First-principles data

According to DFT (PBEsol), NaYIn2Br6 [R3, No. 146] (strained +5.4% in shear between [0001] and [11-20]) has a static dielectric constant ε_0 of 13.
According to HSE06+D3(BJ), Pt3STe3Se2 [R3, No. 146] (remark: doubtful: the cell and its end members may not have kept one structure) has a formation energy referenced to the R3 phases of Pt3SSe5 and Pt3STe5 of 1.173 meV atom⁻¹.
At the hybrid DFT (HSE06) level, NbMoPd [P4/nmm, No. 129] (remark: without LO-TO splitting) shows a highest Γ-point phonon frequency of 283 1/cm.
At the LDA+U level, Cd2MnI5Cl [Cm, No. 8] (-3% uniaxial deformation along [100]) shows a largest local spin magnetic moment μ_spin of 4.544 μ_B.
According to hybrid DFT (HSE06), NbMn4Al [F-43m, No. 216] has a cell volume per atom of 17 Å³ per atom.
According to hybrid DFT (HSE06), BaSrZn [P4/mmm, No. 123] (lattice parameters set to BaCaZn values) has a computed bandgap of 0.0 eV.
In experiments on unstrained ZrN (Fm-3m), the band gap is 0 eV (a metal, no gap). According to hybrid DFT (HSE06), rock-salt zirconium mononitride [Fm-3m, No. 225] (-1.6% (110) biaxial strain) has a computed bandgap of 0.0 eV.
At the DFT (r2SCAN) level, ordered Mg0.5Hg0.5S [R-3m, No. 166] shows an enthalpy of formation of -0.9 eV atom⁻¹.
At the vdW-DF-cx level, Pb4SnS4Se [R-3m, No. 166] (-2% (0001) biaxial strain) shows an E_strain of 5.304 meV atom⁻¹ and an avg. in-plane stress (+ = tension) of -1.627 GPa.
According to DFT (r2SCAN), Sc2PbSnO6 [R3, No. 146] (+3% (0001) biaxial strain) has a cell volume per atom of 13 Å³ per atom.
According to rVV10, ZrSn2S4Se2 [P3m1, No. 156] (-1.5% uniaxial deformation along [11-20]) (remark: without LO-TO splitting) has a highest Γ-point phonon frequency of 325 1/cm.
At the hybrid DFT (HSE06) level, Tl4Bi [P-3m1] shows a lowest zone-center optical phonon frequency (negative if imaginary) of 19.63 1/cm.
According to DFT (PBEsol), K2ZrF6 [P-31m] has an enthalpy of formation of -3.4 eV atom⁻¹.
At the DFT (PBEsol) level, InAl2PN2 [P3m1] shows a lowest zone-center optical phonon frequency (negative if imaginary) of 82.71 1/cm.
According to r2SCAN+D3(BJ), Li3RhO4 [Cmmm, No. 65] (+2% (010) biaxial strain) has a largest local spin magnetic moment μ_spin of 0.933 μ_B, an E_strain of 4.015 meV atom⁻¹ and an avg. in-plane stress (+ = tension) of 3.586 GPa.
At the DFT (PBEsol) level, Sn3SSeTe [Cm, No. 8] shows a unit-cell parameter a of 7.355 Å, a lattice parameter b of 4.243 Å, a c-axis length of 10.32 Å, a D_calc of 6.135 g/cm3, an average nearest-neighbor distance of 2.943 Å and an average distance from Sn to its 3 nearest neighbors of 2.921 Å.